GGA-PBE run on VNbCN [P3m1] finished: unit-cell parameter a = 2.949 angstrom, lattice parameter c = 5.276 angstrom, theoretical density = 7.097 g/cm³, mean NN distance = 2.122 angstrom
GGA-PBEsol run on Pt2NCl [No. 115] finished: unit-cell parameter a = 3.038 angstrom, lattice parameter c = 6.511 angstrom, theoretical density = 12.15 g/cm³, mean NN distance = 2.121 angstrom, minimum first-shell distance around N = 2.006 angstrom, longest N–neighbour distance in the first coordination sphere = 2.006 angstrom
r²SCAN run on MnP-type RuAs, uniaxial [001] strain of -1% finished: unit-cell parameter a = 5.697 angstrom, b = 3.401 angstrom, lattice parameter c = 6.272 angstrom, theoretical density = 9.618 g/cm³, mean NN distance = 2.456 angstrom, minimum first-shell distance around As = 2.456 angstrom [experimental value: RuAs (orthorhombic Pnma, metallic phase): a = 5.724, b = 3.328, c = 6.323 Å (single crystal, 293 K, Pnma setting, single-crystal X-ray diffraction, on the paper's own axes)]
r²SCAN run on TaNbP2 [No. 25], biaxially strained by -1.5% in the (010) plane finished: unit-cell parameter a = 3.280 angstrom, b = 3.372 angstrom, lattice parameter c = 11.25 angstrom, theoretical density = 8.960 g/cm³, mean NN distance = 2.514 angstrom, minimum first-shell distance around Nb = 2.510 angstrom
GGA-PBEsol run on Mn6In2CN [P4/mmm] finished: unit-cell parameter a = 3.839 angstrom, lattice parameter c = 7.682 angstrom, theoretical density = 8.583 g/cm³, mean NN distance = 2.069 angstrom, minimum first-shell distance around C = 1.920 angstrom, longest C–neighbour distance in the first coordination sphere = 1.945 angstrom
GGA-PBE run on CuCrAsBr [R3m] finished: unit-cell parameter a = 3.709 angstrom, lattice parameter c = 20.80 angstrom, theoretical density = 5.436 g/cm³, mean NN distance = 2.414 angstrom
GGA-PBEsol run on MgCdSn2O6 [No. 146], biaxially strained by +2% in the (0001) plane finished: unit-cell parameter a = 5.505 angstrom, lattice parameter c = 14.18 angstrom, theoretical density = 6.293 g/cm³, mean NN distance = 2.092 angstrom, minimum first-shell distance around Mg = 2.107 angstrom, longest Mg–neighbour distance in the first coordination sphere = 2.218 angstrom
GGA-PBEsol run on cubic GaSb finished: unit-cell parameter a = 6.115 angstrom, theoretical density = 5.563 g/cm³, mean NN distance = 2.648 angstrom [experimental value: a = 6.09 Å (cubic, single crystal), density 5.61 g/cm³ (cubic)]
GGA-PBEsol run on Sc2InN3 [No. 71] finished: unit-cell parameter a = 3.220 angstrom, b = 4.539 angstrom, lattice parameter c = 9.579 angstrom, theoretical density = 5.853 g/cm³, mean NN distance = 2.225 angstrom, minimum first-shell distance around N = 2.203 angstrom
GGA-PBE run on GaAl2N3 [No. 8], biaxially strained by -0.5% in the (001) plane finished: unit-cell parameter a = 11.52 angstrom, b = 3.142 angstrom, lattice parameter c = 7.500 angstrom, theoretical density = 4.194 g/cm³, mean NN distance = 1.908 angstrom, minimum first-shell distance around Al = 1.890 angstrom
GGA-PBEsol run on Ba2CaOsO6 [Fm-3m], +2.25% biaxial strain in the (111) plane finished: unit-cell parameter a = 8.419 angstrom, theoretical density = 6.698 g/cm³, mean NN distance = 2.159 angstrom, out-of-plane strain ε_⊥ for the (111) orientation = -1.883 % [experimental value: unstrained Ba2CaOsO6 (double perovskite, Fm-3m): a = 8.319 Å]
GGA-PBEsol run on Au2Ni2Pd2InGe [No. 156], under 1.5 GPa finished: unit-cell parameter a = 2.888 angstrom, lattice parameter c = 33.47 angstrom, theoretical density = 12.53 g/cm³, mean NN distance = 2.576 angstrom, minimum first-shell distance around Pd = 2.578 angstrom, longest Pd–neighbour distance in the first coordination sphere = 2.888 angstrom
GGA-PBE run on TaNb6N7 [No. 187], biaxially strained by -2.4% in the (0001) plane finished: unit-cell parameter a = 2.888 angstrom, lattice parameter c = 20.39 angstrom, theoretical density = 9.435 g/cm³, mean NN distance = 2.212 angstrom, minimum first-shell distance around Nb = 2.212 angstrom, longest Nb–neighbour distance in the first coordination sphere = 2.220 angstrom
DFT-LDA run on Ge9Sn2Si [No. 8], uniaxial [001] strain of +1.5% finished: unit-cell parameter a = 7.043 angstrom, b = 12.15 angstrom, lattice parameter c = 7.140 angstrom, theoretical density = 5.319 g/cm³, mean NN distance = 2.447 angstrom, minimum first-shell distance around Sn = 2.578 angstrom
r²SCAN run on Ga2AlN3 [Imm2] finished: unit-cell parameter a = 3.151 angstrom, b = 9.452 angstrom, lattice parameter c = 4.451 angstrom, theoretical density = 5.221 g/cm³, mean NN distance = 1.907 angstrom, minimum first-shell distance around Al = 1.885 angstrom
GGA-PBE run on SnSi4Ge5 [No. 8], uniaxial [001] strain of +4.5% finished: unit-cell parameter a = 13.47 angstrom, b = 4.013 angstrom, lattice parameter c = 10.34 angstrom, theoretical density = 4.102 g/cm³, mean NN distance = 2.460 angstrom, minimum first-shell distance around Si = 2.423 angstrom
PBE+D3(BJ) run on InGaSSe [P-3m1] finished: unit-cell parameter a = 3.799 angstrom, lattice parameter c = 16.15 angstrom, theoretical density = 4.864 g/cm³, mean NN distance = 2.510 angstrom, minimum first-shell distance around In = 2.611 angstrom, longest In–neighbour distance in the first coordination sphere = 2.623 angstrom
GGA-PBE run on InAlAsSb [No. 25] finished: unit-cell parameter a = 4.357 angstrom, b = 4.377 angstrom, lattice parameter c = 12.32 angstrom, theoretical density = 4.784 g/cm³, mean NN distance = 2.643 angstrom, minimum first-shell distance around As = 2.537 angstrom
GGA-PBE run on SnSiO4 [No. 5], biaxially strained by +3% in the (100) plane finished: unit-cell parameter a = 9.018 angstrom, b = 5.429 angstrom, lattice parameter c = 9.453 angstrom, theoretical density = 3.026 g/cm³, mean NN distance = 1.769 angstrom, minimum first-shell distance around O = 1.625 angstrom
GGA-PBEsol run on Tl2MnGeTe4 [I-42m] finished: unit-cell parameter a = 8.320 angstrom, lattice parameter c = 6.785 angstrom, theoretical density = 7.400 g/cm³, mean NN distance = 2.831 angstrom [experimental value: a = 8.399, c = 6.963 Å (175 K, diffraction)]
r²SCAN run on W7Mo [No. 12], biaxially strained by -2.4% in the (001) plane finished: unit-cell parameter a = 5.351 angstrom, b = 8.742 angstrom, lattice parameter c = 5.586 angstrom, theoretical density = 18.58 g/cm³, mean NN distance = 2.675 angstrom, minimum first-shell distance around W = 2.675 angstrom
DFT-LDA run on Ta2NbVO10 [No. 6] finished: unit-cell parameter a = 6.073 angstrom, b = 3.721 angstrom, lattice parameter c = 7.108 angstrom, theoretical density = 6.893 g/cm³, mean NN distance = 1.869 angstrom, conventional-cell β = 93.06 °
GGA-PBE run on In3PAsSb [Imm2], +1.5% biaxial strain in the (001) plane finished: unit-cell parameter a = 4.491 angstrom, b = 4.491 angstrom, lattice parameter c = 18.35 angstrom, theoretical density = 5.135 g/cm³, mean NN distance = 2.688 angstrom, minimum first-shell distance around As = 2.694 angstrom
GGA-PBE run on In4Sb2AsP [No. 111] finished: unit-cell parameter a = 6.347 angstrom, lattice parameter c = 6.374 angstrom, theoretical density = 5.231 g/cm³, mean NN distance = 2.698 angstrom
GGA-PBE run on TiSi2O6 [No. 5], uniaxial [010] strain of -3.6% finished: unit-cell parameter a = 9.514 angstrom, b = 4.876 angstrom, lattice parameter c = 5.753 angstrom, theoretical density = 2.490 g/cm³, mean NN distance = 1.653 angstrom, minimum first-shell distance around Si = 1.631 angstrom
r²SCAN+D3(BJ) run on In6Ga2Te3Se5 [Pm] finished: unit-cell parameter a = 7.053 angstrom, b = 4.060 angstrom, lattice parameter c = 17.17 angstrom, theoretical density = 5.424 g/cm³, mean NN distance = 2.633 angstrom, conventional-cell β = 90.05 °
PBE+U run on K14MnNiO9 [No. 143] finished: unit-cell parameter a = 7.549 angstrom, lattice parameter c = 10.72 angstrom
GGA-PBEsol run on BiPFe2O6 [No. 160], ferromagnetic configuration finished: unit-cell parameter a = 5.393 angstrom, lattice parameter c = 14.28 angstrom, theoretical density = 6.199 g/cm³, mean NN distance = 1.813 angstrom
GGA-PBE run on Pb2BiTaO6 [No. 123], under 12 GPa finished: unit-cell parameter a = 4.152 angstrom, lattice parameter c = 8.338 angstrom, theoretical density = 10.40 g/cm³, mean NN distance = 2.200 angstrom, minimum first-shell distance around Bi = 2.076 angstrom, longest Bi–neighbour distance in the first coordination sphere = 2.247 angstrom
GGA-PBEsol run on HfTiO4 [No. 119], biaxially strained by +1% in the (001) plane finished: unit-cell parameter a = 3.917 angstrom, lattice parameter c = 9.894 angstrom, theoretical density = 6.353 g/cm³, mean NN distance = 1.981 angstrom, minimum first-shell distance around O = 1.961 angstrom, longest O–neighbour distance in the first coordination sphere = 2.121 angstrom [experimental value: unstrained HfTiO4 (Pbcn): density 7.21 g/cm³]
GGA-PBE run on La2YLuO6 [No. 156], P3m1 ordering, 40% unlike pairs finished: unit-cell parameter a = 3.789 angstrom, lattice parameter c = 12.04 angstrom, theoretical density = 7.076 g/cm³, mean NN distance = 2.306 angstrom
GGA-PBEsol run on CdZnW2O8 [No. 3], under 10 GPa finished: unit-cell parameter a = 4.744 angstrom, b = 5.687 angstrom, lattice parameter c = 4.933 angstrom, theoretical density = 8.403 g/cm³, mean NN distance = 1.877 angstrom, minimum first-shell distance around Zn = 2.012 angstrom